{"compound": "Ca2 Cu1 Ir1 N2", "space_group": "#47", "method": "HSE06", "cell volume per atom [Å^3/atom]": 16}
{"compound": "F6 Li1 Tl1 Zr1", "space_group": "#149", "system": "-3% biaxial strain in the (0001) plane", "method": "BEEF-vdW", "cell volume per atom [Å^3/atom]": 18}
{"compound": "B3 K1 S5", "space_group": "#1", "system": "-1.2% uniaxial strain along [010]", "method": "BEEF-vdW", "cell volume per atom [Å^3/atom]": 21}
{"compound": "C1 Ga1 W2", "space_group": "#194", "system": "at 6 GPa", "method": "optB88-vdW", "cell volume per atom [Å^3/atom]": 13}
{"compound": "NiSi (nickel monosilicide)", "space_group": "#71", "method": "HISS", "remark": "doubtful: it relaxed to a cell whose proportions differ from the given one's by over 8%", "cell volume per atom [Å^3/atom]": 12, "experiment": "NiSi (Pnma): volume 12.15 Å³/atom (diffraction)"}
{"compound": "Si1 Zn4", "space_group": "#229", "method": "HISS", "cell volume per atom [Å^3/atom]": 18}
{"compound": "Mg5SSe4", "space_group": "Immm", "method": "OFR2", "cell volume per atom [Å^3/atom]": 19}
{"compound": "Ga3 La1 Ru2", "space_group": "#191", "method": "HSE06", "cell volume per atom [Å^3/atom]": 18}
{"compound": "Ti4CuAgAl6", "space_group": "C2/m", "method": "SOGGA", "cell volume per atom [Å^3/atom]": 15}
{"compound": "SnGe", "space_group": "P3m1", "method": "r2SCAN", "cell volume per atom [Å^3/atom]": 29}
{"compound": "CdSnN2 (cadmium tin nitride)", "space_group": "#122", "method": "r2SCAN", "cell volume per atom [Å^3/atom]": 16}
{"compound": "Ag1 Ge1 Sb1", "space_group": "#186", "method": "r2SCAN+SOC", "cell volume per atom [Å^3/atom]": 23}